Er3Al5O12 garnet / r2SCAN0 (remark: 4f levels left out) / calculated smallest direct band-gap energy Eg,dir 7.57 eV
orthorhombic CsLu7S11 (space group Cmce, No. 64) / LDA / calculated smallest direct band-gap energy Eg,dir 1.57 eV
chalcopyrite ZnSnAs2 (space group I-42d) / HSE06+D3 / calculated smallest direct band-gap energy Eg,dir 0.91 eV; vs measured: band gap = 0.73 eV (chalcopyrite, at Γ)
monoclinic S3SnTl2 (space group C2/m, No. 12), at the r2SCAN+rVV10 geometry / QSGW with the vertex / calculated smallest direct band-gap energy Eg,dir 2.11 eV; vs measured: band gap = 1.44 eV (monoclinic)
hexagonal lanthanum oxysulfide / SCAN / calculated smallest direct band-gap energy Eg,dir 3.56 eV
Tl2CdSnSe4 (space group I-42m), on the r2SCAN+rVV10 structure / r2SCAN with spin-orbit coupling / calculated smallest direct band-gap energy Eg,dir 0.73 eV; vs measured: band gap = 1.39 eV (optical)
beta-GeS2 (space group P21/c), on the r2SCAN+rVV10 structure / PBE0 (remark: it relaxed far from the starting structure) / calculated smallest direct band-gap energy Eg,dir 4.19 eV
monoclinic Ba2O8V2Zn (space group P21/c, No. 14) / optB88-vdW / calculated smallest direct band-gap energy Eg,dir 3.42 eV
scheelite-type barium tungstate, structure relaxed at the r²SCAN level / G₀W₀@r2SCAN, plus r2SCAN's shift by spin-orbit coupling / calculated smallest direct band-gap energy Eg,dir 7.38 eV
sanmartinite (zinc tungstate), structure relaxed at the r²SCAN level / G₀W₀@r2SCAN / calculated smallest direct band-gap energy Eg,dir 4.58 eV
orthorhombic Li2Mo2O11Se2 (space group Pmn21, No. 31), structure relaxed at the r²SCAN level / PBE0 / calculated smallest direct band-gap energy Eg,dir 4.51 eV
trigonal Br9Rb3Sb2 (space group P-3m1, No. 164), at the r2SCAN+rVV10 geometry / DD-r2SCANH with spin-orbit coupling / calculated smallest direct band-gap energy Eg,dir 2.91 eV; vs measured: optical gap = 2.48 eV (at an unstated temperature)
Nb3Se5Cl7 (space group P21/m), on the r2SCAN+rVV10 structure / GLLB-SC / calculated smallest direct band-gap energy Eg,dir 1.84 eV; vs measured: band gap = 1.49 eV (monoclinic, 300 K)
TlAsS2 (space group P21/c), on the r2SCAN+rVV10 structure / LC-ωPBE / calculated smallest direct band-gap energy Eg,dir 6.75 eV; vs measured: band gap = 1.8 eV (lorandite)
orthorhombic BaS5Sn2 (space group Pccn, No. 56), at the r2SCAN+rVV10 geometry / r2SCAN0 / calculated smallest direct band-gap energy Eg,dir 3.48 eV
tetragonal BaCuFTe (space group P4/nmm, No. 129) / HSEsol / calculated smallest direct band-gap energy Eg,dir 1.85 eV; vs measured: band gap = 2.3 eV (298 K, bulk sample)
BiO(IO3) (space group Pca21), on the r2SCAN+rVV10 structure / LC-ωPBE / calculated smallest direct band-gap energy Eg,dir 8.79 eV
orthorhombic Cu2S4SnTl2 (space group Ibam, No. 72) / r2SCANh / calculated smallest direct band-gap energy Eg,dir 1.53 eV
RbAg2SbS4 (space group P3221) / r2SCAN+rVV10 / calculated smallest direct band-gap energy Eg,dir 1.15 eV
body-centered orthorhombic beryllium hydride / optB86b-vdW / calculated smallest direct band-gap energy Eg,dir 5.45 eV
cubic cadmium sulfide (space group F-43m, No. 216) / r2SCANh / calculated smallest direct band-gap energy Eg,dir 2.13 eV; vs measured: band gap = 2.4 eV (zincblende, 300 K, direct)
α-copper(I) azide / revPBE+D3 / calculated smallest direct band-gap energy Eg,dir 1.12 eV; vs measured: band gap = 4.17 eV
tetragonal InNaTe2 (space group I4/mcm, No. 140) / B3LYP / calculated smallest direct band-gap energy Eg,dir 1.93 eV
monoclinic iodine monochloride (ICl) (space group P21/c, No. 14) / rVV10 / calculated smallest direct band-gap energy Eg,dir 1.45 eV
rhombohedral silver tantalate (AgTaO3) (space group R3c, No. 161) / revPBE+D3 / calculated smallest direct band-gap energy Eg,dir 2.10 eV
tetragonal B8Cd12Ge17O58 (space group P-4, No. 81) / BLYP / calculated smallest direct band-gap energy Eg,dir 1.92 eV
orthorhombic indium(I) iodide (InI) (space group Cmcm, No. 63), at the r2SCAN+rVV10 geometry / G₀W₀@r2SCAN, plus r2SCAN's shift by spin-orbit coupling / calculated smallest direct band-gap energy Eg,dir 2.00 eV
EuIG (europium iron garnet) / r2SCAN+D3 / calculated smallest direct band-gap energy Eg,dir 0.30 eV
cubic FeO4V2 / HSE06 / calculated smallest direct band-gap energy Eg,dir 2.17 eV
tetragonal thallium indium diselenide, at the r2SCAN+rVV10 geometry / r2SCAN0 / calculated smallest direct band-gap energy Eg,dir 1.99 eV; vs measured: smallest direct gap = 1.36 eV (TlSe type, single crystal, forbidden direct transition fit, optical absorption)
orthorhombic GaKSe4Sn (space group I222, No. 23), at the r2SCAN+rVV10 geometry / G₀W₀@r2SCAN, plus r2SCAN's shift by spin-orbit coupling / calculated smallest direct band-gap energy Eg,dir 3.30 eV; vs measured: GaKSe4Sn (γ, cubic, Pa-3): band gap = 2.1 eV
Ag5SbS4 (space group Cmc21) / HSE06 / calculated smallest direct band-gap energy Eg,dir 1.59 eV; vs measured: band gap = 1.6 eV (stephanite)